First-principles data

1. Fe3O4 (space group F-43m): HSEsol theoretical bandgap 0.0 eV
2. TaNbCrN₃ (space group Imm2): LDA theoretical bandgap 0.0 eV
3. KBaZrNbO₆ (space group F4̄3m), biaxial ε∥ = +1.6%, (001) plane: HSE06@PBE theoretical bandgap 4.1 eV
4. GaAlN₂ (space group P3m1), biaxial ε∥ = +1%, (0001) plane: r²SCAN theoretical bandgap 3.3 eV
5. Cu₂ZnZrS₄ (space group I4̄): PBE+rVV10L theoretical bandgap 1.1 eV
6. YSi₂NbO₈ (space group I4̄): PBE0 theoretical bandgap 5.0 eV
7. fluorite hafnium oxide: GW (G0W0 from PBE) theoretical bandgap 5.3 eV; vs experiment: HfO2 (phase not stated): band gap 5.9 eV
8. SnGeSi2O8 (space group Cmm2): HSE theoretical bandgap 4.4 eV
9. CoAuAs₂S₂ (space group P2₁): optB88-vdW theoretical bandgap 0.0 eV
10. Ru₂Pd₂Si₃Ge (space group Pm): MS2 theoretical bandgap 0.0 eV
11. BaSrHfRuO₆ (space group F4̄3m): GGA-PBEsol theoretical bandgap 0.0 eV
12. CaAgAs (space group P63/mmc), on the lattice of CaAuAs: HSE theoretical bandgap 0.4 eV
13. BN (boron nitride) (space group Fmm2), biaxial ε∥ = -1.5%, (010) plane: GGA-PBE theoretical bandgap 3.5 eV; vs experiment: unstrained BN (hexagonal, P63/mmc): band gap 5.95 eV (single crystal, direct, estimated from experiment)
14. NaSnP (space group P6₃mc), biaxial ε∥ = +3%, (101̄0) plane: GW (G0W0 from PBE) theoretical bandgap 0.9 eV; vs experiment: unstrained NaSnP (P63mc): band gap 0.95 eV (powder, diffuse reflectance)
15. cementite-type Pd₃P, uniaxially strained by -1.6% along [010]: GGA-PBEsol theoretical bandgap 0.0 eV; vs experiment: unstrained Pd3P (Fe3C type, oP16, Pnma): band gap 0 eV (a metal, no gap)
16. Mg₃Zn₂Cd₃Se₈ (space group Pm): HSE06@PBE theoretical bandgap 2.1 eV
17. Ba₂CdAs₂ (space group Cmc2₁): r²SCAN theoretical bandgap 0.9 eV
18. Ta₃WN₄ (space group Imm2), biaxial ε∥ = +1%, (010) plane: r²SCAN theoretical bandgap 0.0 eV
19. GaIn3P4 (space group Cm): PBE0 theoretical bandgap 2.2 eV; vs experiment: In0.75Ga0.25P (P63mc): band gap 1.6 eV (nanostructure, 10 K, photoluminescence assigned to band-to-band emission)
20. GeCSe₄ (space group C2/m), P = 6 GPa: HSEsol theoretical bandgap 0.0 eV
21. Zn₃SSeTe (space group P3m1): rSCAN theoretical bandgap 0.0 eV
22. WRuIrPt (space group Pmm2): GGA-PBE theoretical bandgap 0.0 eV
23. NaLiNb₂O₆ (space group R3), P = 8 GPa: GW (G0W0 from PBE) theoretical bandgap 4.7 eV
24. smithsonite (zinc carbonate), P = 15 GPa: GGA-PBEsol theoretical bandgap 3.7 eV